TaVO<sub>5</sub> (Pmc2<sub>1</sub>, no. 26) | GGA-PBEsol | atomic volume 11.8 Å³/atom [experimental value: TaVO5 (Pnma): volume = 16.19 Å³/atom (diffraction)]
CdHg<sub>3</sub>Zn<sub>2</sub>O<sub>6</sub> (P3m1, no. 156), at 6 gigapascals | PET-MAD-S 1.6 (machine-learned potential) | atomic volume 14.3 Å³/atom
Th<sub>3</sub>Tl<sub>5</sub> (Cmcm, no. 63) | r²SCAN | atomic volume 28.5 Å³/atom
I-AuBr (I41/amd), -1.5% biaxial strain in the (001) plane | MACE-MPA-0+D3(BJ) (machine-learned potential) | atomic volume 28.1 Å³/atom [experimental value: unstrained AuBr (I41/amd): volume = 27.85 Å³/atom (diffraction)]
Pb<sub>2</sub>NbZrO<sub>6</sub> (Fm-3m, no. 225) | r2SCAN+rVV10 | atomic volume 13.8 Å³/atom
β-silver tetraiodomercurate(II), -1.2% (001) biaxial strain | GGA-PBEsol | atomic volume 35.6 Å³/atom [experimental value: unstrained Ag2HgI4 (I-4): volume = 36.01 Å³/atom (diffraction)]
trisodium vanadate (I-42m, no. 121) | GGA-PBEsol | atomic volume 14.7 Å³/atom
NaNbO<sub>2</sub> (P6<sub>3</sub>/mmc, no. 194) | GGA-PBE | atomic volume 11.2 Å³/atom [experimental value: volume = 11.01 Å³/atom (diffraction)]
CaZrRh2In10 (Pmmm), -2.4% uniaxial strain along [001] | optB88-vdW | atomic volume 23.0 Å³/atom
RbFe2Bi2 (I4/mmm), spins alternating (100) planes | GGA-PBEsol | atomic volume 25.9 Å³/atom
CuAu-ordered Ga<sub>2</sub>AsSb (P-4m2, no. 115), -1% [001] uniaxial strain | GGA-PBEsol | atomic volume 25.5 Å³/atom
beta-GaSe (P63/mmc), started as P63/mmc | PBE+D3(BJ) | atomic volume 24.6 Å³/atom [experimental value: volume = 24.13 Å³/atom (diffraction)]